Simulation summary

* Pb2Se3Sn (P-3m1, no. 164): HSE calculated band gap 0.53 eV [experimental value: Pb2Se3Sn (alloy, Fm-3m): band gap 0.1 eV (film, doped, 2 K, infrared Landau-level magneto-spectroscopy)]
* B2AsSb (R3m): HSE06@PBE calculated band gap 1.25 eV
* O8SnZr3 (R-3, no. 148): HSE06@PBE calculated band gap 5.36 eV
* AsGa4N2P (I-42m, no. 121): r²SCAN calculated band gap 0.00 eV
* AlNaPt3 (P6/mmm, no. 191), uniaxial [0001] strain of +1%: GGA-PBE calculated band gap 0.00 eV
* Cd3SeTe2 (P-6m2, no. 187): HSE calculated band gap 0.00 eV
* AlBi2O6Sc (P4/mmm, no. 123): GGA-PBEsol calculated band gap 0.86 eV
* BrOY, isolated sheet: rev-vdW-DF2 calculated band gap 4.60 eV
* Si4CGe3 (Amm2): GFN1-xTB (tight binding) calculated band gap 0.00 eV
* α-Ta5Si3 (I4/mcm): r²SCAN calculated band gap 0.00 eV [experimental value: band gap 0 eV (metallic, no gap)]
* zincblende CdS (F-43m, no. 216), -0.5% (110) biaxial strain: PBEsol+D3 calculated band gap 0.95 eV [experimental value: unstrained CdS (sphalerite, F-43m): band gap 2.42 eV (298 K)]
* GeSiN2O (Cc), +1.5% biaxial strain in the (010) plane: HSE06@PBE calculated band gap 5.15 eV
* Ge2SbScSe5 (P3m1, no. 156), uniaxial ε_[1-100] = +3%, ε⊥ = 0: DFT-LDA calculated band gap 0.55 eV
* Ga3LuTe4 (I422, no. 97): r2SCAN+rVV10 calculated band gap 0.00 eV
* zincblende CdSe: HSE06@PBE calculated band gap 1.38 eV [experimental value: band gap 1.7 eV (sphalerite, 300 K, direct)]
* NbMoTe4 (Cm): r2SCAN+rVV10 calculated band gap 0.00 eV